Calculated properties

Within PBE, Mg₂CdZnO₄ (space group P3m1, trigonal) (+3.6% biaxial strain in the (11-20) plane) is found to have an average volume per atom of 13.9 Å³ per atom. Within PBE, TeMoO₆ (space group Pmm2, orthorhombic) is found to have an average volume per atom of 14.1 Å³ per atom. RuCo2Ni2Si10 (space group R-3m) (-1% biaxial strain in the (0001) plane) was studied in SevenNet-0 (machine-learned potential), where its average volume per atom equals 13.4 Å³ per atom. Ir3Ge7 (space group Im-3m) (-0.5% uniaxial strain along [001]) was studied in PBEsol, where its average volume per atom equals 16.3 Å³ per atom. Measurements on unstrained SiO2 (P6222) find a volume of 13.23 Å³/atom (diffraction). Within PBE, silica (SiO₂) (space group P6₂22, hexagonal) (+1% biaxial strain in the (0001) plane) is found to have an average volume per atom of 14.1 Å³ per atom. Ga3P2As (space group P3m1) (at 8 GPa) was studied in GFN1-xTB (tight binding), where its average volume per atom equals 20.8 Å³ per atom. Within PBE+U, CoHfTa₂O₈ (space group P2, monoclinic) is found to have an average volume per atom of 11.9 Å³ per atom. In the lab, unstrained LaSn3 (Pm-3m) shows a volume of 27.34 Å³/atom (diffraction). Within r2SCAN, L12 LaSn3 (space group Pm-3m) (+0.75% uniaxial strain along [001]) is found to have an average volume per atom of 27.7 Å³ per atom.